Calculated properties

Within GGA-PBE, Hf9Cr4Co (P63/mmc) is found to have a magnetization M of 0.01 μB/atom.

Within GGA-PBEsol, NiCrSe₂ (P3̄m1, #164) is found to have a length of lattice vector a of 3.594 Å, a length of lattice vector c of 5.546 Å, a mass density of 7.190 g/cm³, a mean nearest-neighbour (NN) spacing of 2.486 Å, a shortest bond length from Se to its first coordination sphere of 2.475 Å and a distance from selenium to the furthest atom in its first coordination sphere of 2.516 Å.

ScAs (Fm3̄m, #225) (in the YAs lattice) was studied in BLYP, where its B_0 equals 33 GPa.

Within GGA-PBEsol, MoMg₂P₂F (P6̄m2, #187) is found to have a mass density of 3.713 g/cm³, a mean nearest-neighbour (NN) spacing of 2.172 Å, a length of lattice vector a of 3.385 Å, a length of lattice vector c of 10.16 Å and an average distance from the P site to its 6 nearest neighbors of 2.527 Å.

AlMn₂CrN (P4/mmm, #123) was studied in DFT-LDA, where its ΔH_f equals -0.53 eV per atom.

ReTe₂ (P6₃/mmc, #194) was studied in GGA-PBE, where its D(E) averaged from about 0.2 eV below to about 0.2 eV above E_F equals 0.918 states/eV per atom.

Within r2SCAN meta-GGA, ordered Hf₀.₅Ti₁.₅AlC (P3m1, #156) is found to have an atomic volume of 14.6 Å³/atom.

Experiment gives unstrained InP (sphalerite, F-43m) a band gap of 1.35 eV (at Γ). ZB InP (+2% (001) biaxial strain, out-of-plane dimension fixed) was studied in HSE06@PBE, where its calculated lowest direct band-gap energy E_dir equals 0.763 eV.

ordered AlAs₀.₅Sb₀.₅ (P4̄m2, #115) was studied in PET-OMAD-S+D3(BJ) (machine-learned potential), where its ΔH_f equals -0.17 eV per atom.

Within GGA-PBEsol, Al₄Ni₃Pt (Pm, #6) (under uniaxial strain of +3% in the [010] direction, other dimensions fixed) is found to have a mean nearest-neighbour (NN) spacing of 2.448 Å, a shortest bond length from Al to its first coordination sphere of 2.419 Å and a distance from aluminum to the furthest atom in its first coordination sphere of 2.998 Å.

Within CHGNet 0.3.0 (machine-learned potential), FeNaCs₂F₆ (Fm3̄m, #225) is found to have a G_Hill of 12.53 GPa, a Young's modulus (Voigt–Reuss–Hill average) of 33.48 GPa, a second-order elastic constant C11 of 44.44 GPa, a second-order elastic constant C12 of 28.75 GPa, a second-order elastic constant C44 of 17.16 GPa and a Poisson's ratio (Hill) of 0.336.

Within GGA-PBE, AlB₅N₆ (P3m1, #156) is found to have an atomic volume of 6.7 Å³/atom.

Within RPBE, In₃Sb₂As (P3m1, #156) (shear strain of +2.25% between the [0001] and [112̄0] directions) is found to have a total energy per atom referenced to zero strain of 1.012 meV per atom and a σ_shear of 0.400 GPa.

In2GaP3 (I-4m2) (on the lattice of In2GaAs3) was studied in GGA-PBE, where its lowest optical-branch frequency at the BZ center (negative for an imaginary mode) equals 65.78 cm^-1.

NiNa₂O₂ (Immm, #71) (+2% strain applied along the [100] axis) was studied in DFT-LDA (remark: without LO-TO splitting), where its highest phonon wavenumber at q = 0 (without LO–TO splitting) equals 610 cm^-1.

Within GGA-PBEsol, VTa₂N₃ (P6̄, #174) (+0.8% strain applied along the [11̄00] axis) (remark: doubtful) is found to have a D(E) averaged from about 0.2 eV below to about 0.2 eV above E_F of 0.189 states/eV per atom.

Within EAM (force field), L10 NiFe is found to have a lowest optical-branch frequency at the BZ center (negative for an imaginary mode) of 376.4 cm^-1.

Zr₂HfSiO₈ (P4̄m2, #115) was studied in GGA-PBE, where its CBM effective mass equals 0.41 m_e.

HfSeTe (P-6m2) (-1.5% biaxial strain in the (0001) plane, other dimensions held) was studied in r2SCAN+rVV10, where its calculated energy gap equals 0.00 eV.

Experiment gives Ni0.5Pt0.5 (alloy, Fm-3m) an ordered moment of 0.28 μB (for Ni, magnetic diffuse neutron scattering). Within GGA-PBEsol, NiPt (R-3m) (spins ferromagnetic) is found to have a D(E) averaged from about 0.4 eV below to about 0.4 eV above E_F of 1.431 states/eV per atom, an electron spin polarization in an energy window around E_F of -48.01 % and a largest local spin magnetic moment μ_spin of 0.761 μ_B.

Within GGA-PBE, a free-standing 2D crystal of NbSSe (biaxial strain ε_∥ = -0.5%) (remark: doubtful) is found to have a vacuum work function of 5.61 eV.

Experiment gives NbC (Fm-3m) a shear modulus of 167 GPa (average shear modulus), a Young's modulus of 580 GPa, a C11 of 620 GPa (rock salt, single crystal) and a C12 of 200 GPa (rock salt, single crystal). rock-salt NbC was studied in MS2, where its D(E) averaged from about 0.2 eV below to about 0.2 eV above E_F equals 0.350 states/eV per atom, its mean carrier speed at the Fermi energy equals 8.472 10⁵ m/s, its G_Hill equals 219.7 GPa, its Young's modulus (Voigt–Reuss–Hill average) equals 536.0 GPa, its second-order elastic constant C11 equals 718.3 GPa and its second-order elastic constant C12 equals 119.2 GPa.

Within r2SCAN meta-GGA, WTiN₂ (P6̄m2, #187) ((0001) in-plane biaxial strain of +2%) (remark: doubtful: the average over energy may be far from the value at the Fermi level itself, and can even change the other way) is found to have a D(E) averaged from about 0.2 eV below to about 0.2 eV above E_F of 0.438 states/eV per atom.

Within GGA-PBE, Lu2Ni3B6 (Cmmm) is found to have a magnetization M of 0.00 μB/atom.

CdZn₄MgO₆ (C2, #5) was studied in GGA-PBEsol, where its length of lattice vector a equals 10.37 Å, its length of lattice vector b equals 4.633 Å, its length of lattice vector c equals 6.573 Å, its mass density equals 5.476 g/cm³, its mean nearest-neighbour (NN) spacing equals 1.988 Å and its β angle of the conventional unit cell equals 108.3 °.

Within PW91, ordered Hf₀.₅Ti₀.₅VO₄ (Cmm2, #35) (in the HfNb₂TiO₈ lattice) is found to have a magnetization M of 0.17 μB/atom.

CuC6 (P6/mmm) (on the lattice of AuC6) was studied in GFN1-xTB (tight binding) (remark: doubtful: it relaxed to a cell whose proportions differ from the given one's by over 8%), where its D(E) averaged from about 0.2 eV below to about 0.2 eV above E_F equals 0.150 states/eV per atom.

Within GGA-PBE, Ba2BiNbO6 (P4/mmm) (on the lattice of Sr2BiNbO6) is found to have a D(E) averaged from about 0.2 eV below to about 0.2 eV above E_F of 0.126 states/eV per atom.

Al3P2As (I-4m2) was studied in vdW-DF2 (remark: doubtful), where its CBM effective mass equals 0.37 m_e.

Sc3C2I (P-3m1) was studied in GGA-PBE, where its ΔH_f equals -0.74 eV per atom.

AgK₅S₃ (P6̄2m, #189) was studied in GGA-PBEsol, where its lowest optical-branch frequency at the BZ center (negative for an imaginary mode) equals 30.80 cm^-1.

MgCa₃LiB₃N₆ (R3̄m, #166) ((0001) in-plane biaxial strain of +3.6%) was studied in HSE06 hybrid DFT, where its calculated lowest direct band-gap energy E_dir equals 3.593 eV.